BLYP predicts that Zn₂InAl₃O₈ (space group R-3m, #166) (on the lattice of Zn2GaAl3O8) has a theoretical band gap of 3.43 eV.

DFT-PBE predicts that L12 Pt3Sn (space group Pm-3m) (at 4 GPa) has a density of states within about 0.2 eV of the Fermi level of 0.295 states/eV per atom, a mean Fermi velocity of 3.057 10⁵ m/s, a Drude plasma energy (mean over directions) of 2.299 eV and a resistivity times mean free path, ρλ (mean over directions) of 31.30 10⁻¹⁶ Ω m².

Experimentally, SnSe (Pnma) has a smallest direct gap of 1.2 eV (orthorhombic, 300 K). GW (G0W0 from PBE) gives alpha-tin selenide (space group Pnma, #62) a theoretical smallest direct gap of 0.986 eV.

MACE-MPA-0 (machine-learned potential) predicts that IrCoNiSi₆ (space group Imm2, #44) has a shear modulus (Hill average) of 45.35 GPa and a Young's modulus (Hill average) of 125.0 GPa.

Measurements on unstrained SiO2 (P6222) find a volume of 13.23 Å³/atom (diffraction). PET-OMAD-S (machine-learned potential) predicts that silica (space group P6₄22, #181) (+1% uniaxial strain along [11-20]) has a volume of 13.9 Å³ per atom.

PBE+D3(BJ) predicts that Re2SSe3 (space group P-6m2) has a volume of 18.4 Å³ per atom.

PET-OMat-S (machine-learned potential) predicts that Mn3Co5 (space group Im-3m) has a bulk modulus of 154 GPa.

DFT-r2SCAN gives a 2D slab of BiSbI₆ a theoretical band gap of 2.58 eV.

SevenNet-0 (machine-learned potential) gives a 2D slab of WMoSe₄ (+2.4% biaxial strain in its plane) an energy relative to the unstrained cell of 14.70 meV/atom and a mean in-plane stress, positive in tension of 2.941 N/m.

PBE+D3(BJ) gives AlB₇N₆P₂ (space group Cm, #8) (at 1.5 GPa) a volume of 10.4 Å³ per atom.

DFT-PBEsol gives Na₂TaBiO₆ (space group Fm-3m, #225) (at 12 GPa) (remark: without LO-TO splitting) a highest zone-center phonon frequency of 977 cm⁻¹.

DFT-PBEsol predicts that HfZrCN (space group R3m, #160) has a formation energy of -1.53 eV per atom.